Simulation summary

SevenNet-0 (machine-learned potential) gives NiAs-type manganese antimonide ((0001) plane strained biaxially by -1%) an energy relative to the unstrained cell of 1.306 meV/atom and a mean in-plane stress, positive in tension of -1.055 GPa. CHGNet 0.3.0 (machine-learned potential) predicts that NaBaHfBiO6 (F-43m, no. 216) has a volume of 14.8 Å³ per atom. PBE gives Cu2CdTiTe4 (I-42m, no. 121) a volume of 29.7 Å³ per atom. As measured, CaMg2Bi2 (P-3m1) has a bulk modulus of 37 GPa (synchrotron XRD in a diamond anvil cell). r2SCAN predicts that CaMg2Bi2 (P-3m1, no. 164) has a bulk modulus of 37 GPa. MACE-MPA-0 (machine-learned potential) predicts that Sc2InGaO6 (P-6m2, no. 187) has a bulk modulus of 162 GPa. PET-OMAD-S+D3(BJ) (machine-learned potential) gives MgZnW2O8 (P2) (remark: without LO-TO splitting) a highest zone-center phonon of 899 cm⁻¹. HSE06@PBE predicts that MgLu2S4 (Fd-3m, no. 227) (starting from the Fd-3m phase) has a computed smallest direct gap of 2.942 eV. r2SCAN gives HfMo3N4 (P-3m1, no. 164) ((0001) plane strained biaxially by -3%) a volume of 10.0 Å³ per atom. In experiments on ZnS (phase not stated) at ambient pressure, the band gap is 3.6 eV (bulk). PBEsol0 predicts that 10H-zinc sulfide (P63mc, no. 186) (at 4.5 GPa) has a computed band gap of 4.07 eV. r2SCAN+rVV10 predicts that Sn2Ge2SeSTe2 (Pm, no. 6) (+3% biaxial (001) strain at constant perpendicular cell length) (remark: doubtful) has an energy relative to the unstrained cell of 10.83 meV/atom. r2SCAN predicts that Sn6PbSi3 (Cm, no. 8) (cell parameters taken from Sn6GeSi3) has a mean distance to the nearest neighbour of 2.544 Å and a mean distance from the Pb site to its 4 nearest neighbours of 2.741 Å. PBEsol predicts that a two-dimensional crystal of MgGeI4 has a mean distance to the nearest neighbour of 2.925 Å, a height between the outermost atoms of 3.418 Å, a lattice constant a of 4.164 Å, a lattice constant b of 7.241 Å and a mean distance from the Mg site to its 6 nearest neighbours of 2.916 Å. HSE06 predicts that MnNbO4 (P2/c, no. 13) (remark: not the ground state) has a largest spin moment on one atom of 3.302 μB. Experiment gives unstrained HfSiO4 (I41/amd) a volume of 10.73 Å³/atom (diffraction). PBE gives hafnium silicate (HfSiO4) (Ima2, no. 46) (uniaxial strain ε = -0.5% along [100]) a volume of 25.4 Å³ per atom. PBE gives GaAlAsSb (P3m1, no. 156) a formation energy of -0.22 eV per atom. PBE predicts that NaY2ScS4 (C2/m) (-3% uniaxial strain along [010]) has a longest distance from Na to its first shell of neighbours of 2.766 Å and a mean transverse strain of 0.846 %. PBE gives HfSnSe4 (Cmmm, no. 65) a density of states within about 0.2 eV of the Fermi level of 0.208 states/eV per atom. MACE-MPA-0 (machine-learned potential) gives ScInN2 (P4/mmm, no. 123) (+3.38% shear, axes [100] and [001]) an energy relative to the unstrained cell of 5.213 meV/atom and a shear stress of 4.019 GPa. As measured, unstrained Si3N4 (amorphous) has a band gap of 5.0 eV (298 K). HSE06@PBE gives willemite-II silicon nitride ((111) plane strained biaxially by +0.5%) a computed band gap of 5.49 eV. rev-vdW-DF2 gives SnZnSSe (P-6m2) a hole mass (harmonic mean over directions) of 0.873 m_e. PBEsol gives Zn8S5Se3 (P3m1, no. 156) ((0001) plane strained biaxially by +2%) a volume of 21.0 Å³ per atom. PET-MAD-S 1.6 (machine-learned potential) gives Ge4As2BrI (Cm) a volume of 25.0 Å³ per atom. Experimentally, unstrained SiO2 (P42/mnm) has a highest zone-centre phonon of 966.2 cm⁻¹ (Raman). PBEsol predicts that silica (SiO2) (Pna21, no. 33) (uniaxial strain ε = -0.8% along [001]) (remark: without LO-TO splitting) has a highest zone-center phonon of 1173 cm⁻¹. LDA gives VMoS2Se2 (P3m1, no. 156) a density of states within about 0.2 eV of the Fermi level of 0.413 states/eV per atom, a spin polarisation near the Fermi level of -24.73 % and a largest spin moment on one atom of 0.577 μB. GW (G0W0@PBE) predicts that rock-salt barium telluride (uniaxial strain ε = +1.2% along [001]) has a computed band gap of 2.50 eV. LDA predicts that Ga6AsSb5 (Cm, no. 8) (+2.25% shear, axes [001] and [010]) has an energy relative to the unstrained cell of 1.015 meV/atom and a shear stress of 0.555 GPa. PET-OMAD-S (machine-learned potential) predicts that In3GaN2As2 (P-4m2, no. 115) has a shear modulus (Hill average) of 29.68 GPa, a Young's modulus (Hill average) of 79.82 GPa, an elastic constant C11 of 128.1 GPa, an elastic constant C12 of 55.25 GPa, an elastic constant C13 of 72.03 GPa and an elastic constant C33 of 114.8 GPa. optB86b-vdW gives zirconium tetrabromide (ZrBr4) (P2/c, no. 13) (+3% biaxial (001) strain at constant perpendicular cell length) a computed smallest direct gap of 2.885 eV. PET-OMAD-S (machine-learned potential) predicts that Hf2SnSiO8 (I-4m2, no. 119) (uniaxial strain ε = -2.4% along [110]) has a volume of 11.8 Å³ per atom. PBEsol predicts that RbGeBrI2 (Cm, no. 8) (uniaxial strain ε = +2.4% along [001]) (remark: without LO-TO splitting) has a highest zone-center phonon of 172 cm⁻¹. PBEsol gives NaSi2N3 (Cmc21) (-0.8% uniaxial strain along [010]) a static dielectric constant of 8.4. LDA predicts that MnFeNi6 (P4/mmm, no. 123) has a magnetic moment of 1.08 μB per atom.